We ran GGA-PBEsol on AlB2-type TiB2 (ε_biax = +2% in the (0001) plane) and found that its average volume per atom is 8.6 Å^3/atom. In experiments on unstrained TiB2 (P6/mmm), the volume is 8.55 Å³/atom (diffraction). We ran r²SCAN on hexagonal ReAl2 (P6_3/mmc, No. 194) and found that its ρ × λ parallel to the c axis is 40.21 10⁻¹⁶ Ω m². When hexagonal Ti2InB (P6_3/mmc, No. 194) is calculated with r²SCAN, the density of states within about 0.2 eV of the Fermi energy is 0.560 states/eV per atom, the Voigt–Reuss–Hill shear modulus is 74.51 GPa, the E_Hill is 182.6 GPa, the C11 is 219.6 GPa, the C12 is 71.55 GPa and the C13 is 50.30 GPa. When trigonal ordered Cd0.5Hg0.5S (P3m1, No. 156) (P = 6 GPa) is calculated with GGA-PBEsol, the volumetric strain is -7.817 %. When β-SiC (+1% biaxial strain in (001), no Poisson relaxation) is calculated with PBE+D3(BJ) (remark: doubtful: the result may have an error that comes from the set-up or the analysis), the electron effective mass is 0.29 m₀. When unstrained SiC (zincblende, F-43m) is measured, the electron mass is 0.31 m_e. When Ti2AlN MAX phase (ε_biax = +1% in the (0001) plane) is calculated with GGA-PBE, the average volume per atom is 13.4 Å^3/atom. When galena (PbS) (+3.6% biaxial strain in (001), no Poisson relaxation) is calculated with B3LYP, the computed lowest direct band-gap energy E_dir is 1.658 eV. Measurements on unstrained PbS (rocksalt, Fm-3m) find a smallest direct gap of 0.41 eV (300 K, direct). We ran r²SCAN on rhombohedral Ti2CN (R-3m, No. 166) and found that its formation enthalpy is -1.54 eV/atom. We ran HSE06@PBE on antifluorite Na2O and found that its computed lowest direct band-gap energy E_dir is 3.481 eV. We ran GGA-PBEsol on antifluorite Rb2S and found that its bulk elastic modulus is 18 GPa. We ran optB88-vdW on beta-cristobalite SiO2 (I-42d) (-1.5% biaxial strain in the (110) plane) and found that its average volume per atom is 14.0 Å^3/atom. Experiment gives unstrained SiO2 (P3221) a volume of 12.56 Å³/atom (diffraction). When B2 MgAg (ε_biax = +2.4% in the (110) plane) is calculated with GGA-PBE, the computed Eg is 0.00 eV. In experiments on unstrained MgAg (Pm-3m), the band gap is 0 eV (metallic, no gap).